compound; space group; system; functional; remark; result; observed
Ga2NAs(11-20) surface; R3m; film 7.2 angstroms in thickness; PBE+D3(BJ); doubtful: it includes the strain energy of another functional's geometry; E_surf 0.48 J/m2; -
AsSbSTe2; R3m; -; HSE06; doubtful: the k-points may have missed a band edge, or a crossing of bands; "computed largest spacing between adjacent energy levels near the Fermi level 0.394 eV; computed E_gap (HOMO-LUMO) 0.394 eV"; -
Y3Si2I; P-3m1; neutral H interstitial, 24-atom cell, from the pure elements; PBEsol; -; formation energy E_f -0.36 eV; -
In4CdZnS8; I-4m2; Hf atom occupying an In lattice site, 1-in-8 replacement; PBEsol; -; "lattice parameter a 7.596 Å; lattice constant c 10.70 Å; mean distance between the dopant and its 6 nearest neighbours 2.542 Å; change in average atomic volume 0.063 %"; -
FeCr2InO4Cl4; -; nanosheet; HSE03; not the ground state; net magnetic moment μ 0.92 Bohr magnetons per atom; -
Sb4SeTe5(010) surface; C2/m; film 8.5 angstroms in thickness; PBEsol; -; IP 4.77 eV; -
AlGaP2; R3m; In atom occupying an Al lattice site, 1-in-7 replacement; PET-OMat-S (machine-learned potential); -; substitution energy 0.55 eV; -
rock-salt LaSb; Fm-3m; -; r2SCAN; -; D(E) averaged from about 0.4 eV below to about 0.4 eV above EF 0.105 states/eV per atom; -
Nb2PdS6; C2/m; nanosheet, number of layers: 1; LDA; -; D(E) averaged from about 0.2 eV below to about 0.2 eV above EF 0.157 states/eV per atom; -
MgSiO3; Imm2; Al atom occupying a Si lattice site (site 1 of 2), 1-in-6 replacement; PBEsol; doubtful: it includes the strain energy of another functional's geometry; substitution energy 1.42 eV; -
SnHfS2Se2; P2/m; nanosheet, number of layers: 1; MACE-MPA-0+D3(BJ) (machine-learned potential); -; energy of cleavage 0.41 J/m2; -
GaMnNi2; I4/mmm; -; PBE; -; heat of formation -0.31 eV per atom; GaMnNi2 (Fm-3m): formation enthalpy -119 kJ/mol (give or take 0.04, by high-temperature direct reaction calorimetry)
TaMo4; Fmmm; -; SevenNet-l3i5 (machine-learned potential); -; V/N 16.3 Å^3/atom; -
Li5AlO4; Pmmn; (010) surface, 9.6 Å film; r2SCAN; -; E_surf 1.15 J/m2; -
luzonite-type InGa3P4; -; Co atom occupying a Ga lattice site, 1-in-12 replacement; PBEsol; -; "lattice parameter a 5.515 Å; mean distance between the dopant and its 4 nearest neighbours 2.196 Å; change in average atomic volume -1.711 %"; -
ReMoS4; C2/m; nanosheet, number of layers: 1; LDA; -; workfunction 4.60 eV; -